First-principles data

## magnesium perchlorate (C2/m, monoclinic)
HSE06 results
computed VBM–CBM gap: 7.8 eV

## CdCrF5 (C2/c)
r2SCAN+U results
cell volume per atom: 14 Å3/atom

## Pb₂Pt₅O₁₂ (R3̄, rhombohedral)
r2SCAN+rVV10 results
volumetric mass density: 9.18 g cm⁻³
cohesive energy per atom: 4.48 eV/atom

## CsAuS₃ (P2₁/m, monoclinic)
r2SCAN+rVV10 results
cell volume per atom: 28 Å3/atom

## ThIr₂Ge₂ (I4/mmm, tetragonal)
r2SCAN results
net spin moment: 0.0 μB/atom

## NiPd₂F₆ (P312, trigonal)
r2SCAN+U results
enthalpy of formation: -1.7 eV/atom

## Na₃LiGe₂O₆ (C2/m, monoclinic)
HSE06 results
computed VBM–CBM gap: 5.5 eV

## stannite-type silver zinc tin sulfide
HSE06 results
computed Eg^dir: 1.35 eV

## Na₂ZnO₂ (Pbcn, orthorhombic)
r2SCAN results
volumetric mass density: 3.69 g cm⁻³
energy above the lowest-energy combination of other phases: -2 meV/atom
cohesive energy per atom: 3.40 eV/atom

## Rb₃CuAu₂Bi₂ (C2/m, monoclinic)
r2SCAN+rVV10 results
net spin moment: 0.0 μB/atom

## Fe₄V₃O₁₂ (P1, triclinic)
r2SCAN+U results
volumetric mass density: 4.74 g cm⁻³

## carrollite (copper cobalt sulfide)
r2SCAN+rVV10 results
computed VBM–CBM gap: 0.0 eV
experimental value: band gap = 0 eV (a metal, no gap)

## iron germanium sulfide (I4̄2m, tetragonal)
r2SCAN results
largest atomic magnetic moment: 3.28 Bohr magnetons
magnetisation μ0M: 0.00 T
min(E_non-FM) − EFM: -97.7 meV per magnetic atom
experimental value: Fe2GeS4 (phase not stated): ordered moment = 3.6 μB (for Fe, 4.2 K, Fe II site)

## Mn2Hf3O8 (R-3m)
PBE results
net spin moment: 0.0 μB/atom

## Cs₃CuO₃ (Cmcm, orthorhombic)
r2SCAN results
volumetric mass density: 4.86 g cm⁻³
energy above the lowest-energy combination of other phases: 30 meV/atom
cohesive energy per atom: 3.20 eV/atom

## cesium chlorate (R3m, rhombohedral)
r2SCAN results
volumetric mass density: 3.66 g cm⁻³
energy above the lowest-energy combination of other phases: 90 meV/atom
cohesive energy per atom: 2.93 eV/atom
experimental value: density = 3.568 g/cm³

## CsAgPdBr₆ (F4̄3m, cubic)
r2SCAN+rVV10 results
cell volume per atom: 32 Å3/atom

## strontium hexafluorosilicate (F4̄3m, cubic)
PBE results
cell volume per atom: 14 Å3/atom

## K2CaMgP2 (Ibam)
HSEsol results
net spin moment: 0.0 μB/atom

## manganese(II) oxide (Pa3̄, cubic)
r2SCAN results
volumetric mass density: 5.08 g cm⁻³
energy above the lowest-energy combination of other phases: 74 meV/atom
cohesive energy per atom: 4.86 eV/atom
experimental value: MnO (Fm-3m): density = 5.45 g/cm³ (298 K), cohesive energy = 915.1 kJ/mol (298 K)

## hafnium tungstate (P3̄m1, trigonal)
PBE results
net spin moment: 0.0 μB/atom

## Cu₂Co₉O₁₁ (C2/m, monoclinic)
r2SCAN+U results
energy above the lowest-energy combination of other phases: 37 meV/atom

## CaBe(CO3)F2 (Pma2)
r2SCAN results
enthalpy of formation: -2.8 eV/atom

## Sc₂Mn₃Fe (Cmcm, orthorhombic)
r2SCAN results
computed VBM–CBM gap: 0.0 eV